Simulation summary

1. NiCu2Al (P2/m, No. 10): GGA-PBE volume 12.2 Å^3/atom
2. HfZr4N5 (Immm): r²SCAN volume 12.0 Å^3/atom
3. GaAl3N4 (P-43m), -1% biaxial strain in the (001) plane: WC volume 10.6 Å^3/atom
4. TiVSi4 (Amm2, No. 38), under biaxial strain of -2.4% in the (010) plane: GGA-PBEsol volume 12.9 Å^3/atom
5. ScAg2 (I4/mmm, No. 139): PET-OMAD-S (machine-learned potential) volume 18.0 Å^3/atom
6. CsCl-type CsAu (Pm-3m, No. 221), pressurized to 6 GPa: r²SCAN volume 31.0 Å^3/atom [experimental value: CsAu (Pm-3m) at ambient pressure: volume = 38.60 Å³/atom (293 K, diffraction)]
7. MoSeTe (P63mc, No. 186): PBE+D3(BJ) volume 21.8 Å^3/atom
8. K2ZrWO6 (P4/mmm, No. 123): GGA-PBE volume 13.5 Å^3/atom
9. InTe (P63/mmc): PBE+D3 volume 36.1 Å^3/atom [experimental value: InTe (Fm-3m): volume = 29.22 Å³/atom (diffraction)]
10. zincblende CoN: GGA-PBEsol volume 9.2 Å^3/atom
11. Pb3Ge3WO12 (R3, No. 146), under biaxial strain of -2% in the (0001) plane: PET-OMat-S (machine-learned potential) volume 17.6 Å^3/atom
12. In3PSb2 (Imm2, No. 44), +0.75% uniaxial strain parallel to [100]: GGA-PBEsol volume 31.4 Å^3/atom